DFT results

At the SG4 level, Ir3In (space group #221) (keeping the Pt3In lattice) shows a lowest optical phonon frequency at Γ (imaginary shown as negative) of 82.62 1/cm.
According to HSEsol, Li2PtSb (space group F-43m) has an average DOS within approximately ±0.2 eV of the Fermi level of 0.251 states/eV per atom and an average vF of 9.898 10⁵ m/s.
At the PBEsol level, Mn3FeB4 (space group #6) shows a bulk elastic modulus of 292 GPa.
At the r2SCAN level, HfZr2N (space group Immm) shows a calculated bandgap energy of 0.00 eV.
According to optPBE-vdW, InSbSSe2 (space group #156) (remark: without LO-TO splitting) has a top zone-centre optical mode of 213 1/cm.
At the LDA level, Sr6SnGeO2 (space group #225) (remark: doubtful: the cell and its end members may not have kept one structure) shows an alloy formation enthalpy from the Pm-3m parent compounds Sr3SnO and Sr3GeO of 3.285 meV/atom.
At the optB88-vdW level, SnSi5 (space group #156) ((0001) plane strained biaxially by +3%) shows an E(ε) − E(0) of 20.45 meV/atom and an average in-plane stress (σxx + σyy)/2 (tensile > 0) of 4.570 GPa.
According to HSE06, CoPtGe2Si2 (space group #166) has an average DOS within approximately ±0.2 eV of the Fermi level of 0.181 states/eV per atom.
At the r2SCAN level, SrAl2Te4 (space group #97) (-2.25% equibiaxial strain in (001), other strain components zero) shows an E(ε) − E(0) of 6.477 meV/atom and an average in-plane stress (σxx + σyy)/2 (tensile > 0) of -1.444 GPa.
According to PBEsol, B2NP (space group P-4m2) (-3% biaxial strain in the (110) plane) has a lowest optical phonon frequency at Γ (imaginary shown as negative) of 252.4 1/cm.
According to PET-MAD-S 1.6 (machine-learned potential), Li2Al2Se3Te (space group #5) has a mean atomic volume of 24.8 Å³ per atom.
According to r2SCAN, WMoGe4 (space group #12) has a mean atomic volume of 15.0 Å³ per atom.
According to HISS, Sr2N2Cl (space group #15) (keeping the Ba2N2Cl lattice) (remark: doubtful: a missing or small moment may come from starting with too little spin, or none) has a calculated bandgap energy of 0.00 eV.
At the r2SCAN level, NiCuIn (space group #38) shows an average DOS within approximately ±0.2 eV of the Fermi level of 0.415 states/eV per atom.
According to HSE06, SrAgLiGe2 (space group #119) (keeping the SrAgCuGe2 lattice) has a lowest optical phonon frequency at Γ (imaginary shown as negative) of 80.92 1/cm.
At the r2SCAN level, ε-Bi2O3 (space group Pccn) (+3% biaxial strain in the (100) plane) shows a mean atomic volume of 18.6 Å³ per atom. Measurements on unstrained Bi2O3 (Pccn) find a volume of 17.62 Å³/atom (293 K, diffraction).
According to PBE0, Mg3HfZr2Ir3Al3 (space group #44) has a mean atomic volume of 16.4 Å³ per atom.
At the PBEsol level, GaAl3AsP2Sb (space group #8) shows an electron effective mass of 0.18 m_0.
According to r2SCAN, MgRuIrSn (space group #216) has an electron-phonon coupling constant λ of 0.110 and a mean free path of electrons at 300 K of 35.44 nm.
At the HSE06 level, IrSn2 (space group #140) shows an average DOS within approximately ±0.2 eV of the Fermi level of 0.232 states/eV per atom and an energy relative to the Fm-3m phase of 73.19 meV/atom.
At the PET-OMat-S (machine-learned potential) level, Cs2SeS2 (space group Cmc21) shows a mean atomic volume of 37.5 Å³ per atom.
At the r2SCAN+D3(BJ) level, B2 cadmium oxide shows an average DOS within approximately ±0.2 eV of the Fermi level of 0.265 states/eV per atom, an average vF of 1.475 10⁵ m/s and an energy relative to the rock-salt phase of 406.8 meV/atom.
According to PBEsol, CeCoIrGe2 (space group #119) has a formation energy per atom of -0.65 eV per atom.
At the optB86b-vdW level, Mn5Pb (space group #65) (remark: doubtful: it includes the strain energy of another functional's geometry) shows a formation energy per atom of 0.28 eV per atom.